Within GGA-PBEsol, orthorhombic FMnN in Pmn2_1, orthorhombic (remark: doubtful: it relaxed to a cell whose proportions differ from the given one's by over 8%) is found to have an atomic volume of 9.6 Å^3/atom.
Ag2ClI in P3m1 (+1.5% uniaxial strain along [11-20]) was studied in GGA-PBEsol, where its atomic volume equals 29.5 Å^3/atom.
CsBi4Te6 in C2/m (+1% biaxial strain in the (100) plane) was studied in PET-OMAD-S (machine-learned potential), where its atomic volume equals 36.6 Å^3/atom. Experiment gives unstrained CsBi4Te6 (C2/m) a volume of 36.49 Å³/atom (293 K, diffraction).
Within r²SCAN+rVV10, cubic ClH in Pm-3m, cubic (1.5 GPa) is found to have an atomic volume of 12.2 Å^3/atom. As measured, ClH (Cmc21) at ambient pressure has a volume of 19.77 Å³/atom (diffraction).
Within GGA-PBEsol, trigonal Cl2Fr3H in P-3m1, trigonal is found to have an atomic volume of 40.1 Å^3/atom.
Within vdW-DF-C09, rhombohedral CoF6Pt in R-3, rhombohedral is found to have an atomic volume of 11.6 Å^3/atom. Measurements on it find a volume of 12.46 Å³/atom (diffraction).
Within r²SCAN, orthorhombic InPtSr in Pnma, orthorhombic is found to have an atomic volume of 24.5 Å^3/atom.
orthorhombic MoPt2 in Immm, orthorhombic ((010) in-plane biaxial strain of +1%) was studied in HSE, where its atomic volume equals 15.0 Å^3/atom. As measured, unstrained MoPt2 (Immm) has a volume of 14.77 Å³/atom (diffraction).
tetragonal NbPdPtRh in P4mm, tetragonal was studied in HSE, where its atomic volume equals 15.2 Å^3/atom.
Au6InSb in Pmm2 (-1.5% uniaxial strain along [100]) was studied in PET-MAD-S 1.6 (machine-learned potential) (remark: doubtful: it relaxed to a cell whose proportions differ from the given one's by over 8%), where its atomic volume equals 19.3 Å^3/atom.
Within GGA-PBEsol, monoclinic AgBiTe in C2/c, monoclinic is found to have an atomic volume of 27.8 Å^3/atom.
Within r²SCAN, BaMg3O4 in Cmmm is found to have an atomic volume of 12.3 Å^3/atom.
tetragonal BiCaSbZn in I4/mmm, tetragonal was studied in GGA-PBEsol, where its atomic volume equals 25.5 Å^3/atom.
Sr2ScTaO6 in P4/mmm (+1.5% uniaxial strain along [001]) was studied in GGA-PBEsol, where its atomic volume equals 13.3 Å^3/atom.
Within GGA-PBEsol, ZnV2O6 in C2 (-3% uniaxial strain along [100]) is found to have an atomic volume of 12.3 Å^3/atom. Measurements on unstrained ZnV2O6 (C2) find a volume of 11.07 Å³/atom (diffraction).
Within HSE, In5P2As3 in I-4m2 is found to have an atomic volume of 27.3 Å^3/atom.